First-principles data

Pr2O3 (space group P-3m1) by DFT-r2SCAN → cell volume per atom 15.2 A^3/atom [experiment: Pr2O3 (P321): volume 15.40 Å³/atom (diffraction)]
Na3Ag2Cl5 (space group C2/m) by DFT-PBE → electron effective mass 0.38 m₀
AlGaN2, (11-20)-cut slab, approx. thickness 8 Å, In instead of the outermost Ga by DFT-PBE → IP 5.18 eV
hcp Ru (space group P6_3/mmc), (0001) slab, 4.3-Å-thick slab by WC (remark: doubtful: it includes the strain energy of another functional's geometry) → surface formation energy 2.88 J/m^2
TiTa2C3 (space group Immm) by MACE-MPA-0 (machine-learned potential) → cell volume per atom 10.8 A^3/atom
BN, (110)-cut slab, slab thickness of about 9 Å by DFT-PBE → unit cell dimension a 2.562 Å, unit-cell edge length b 3.623 Å, mean nearest-neighbor separation 1.526 Å, vertical distance between the top and bottom atoms 7.689 Å
Rb2S3 (space group Cmc21) by PBE+D3(BJ) (remark: doubtful: it includes the strain energy of another functional's geometry) → formation energy from the elements -1.08 eV per atom
AlHf (space group P-6m2), (11-20) slab, 9.2-Å-thick slab by DFT-PBEsol → mean density of states in a window of roughly ±0.2 eV centred on EF 0.693 states/eV per atom